DFT results

We ran DFT (PBEsol) on intermetallic BaCuBi in #187 and found that its V/N is 29.7 A^3/atom. As measured, BaCuBi (P63/mmc) has a volume of 30.43 Å³/atom (diffraction).
When a (010) slab of In2Ga3P4As in #8 (thickness t = 6.0 Å) is calculated with DFT-LDA, the IP is 5.39 eV.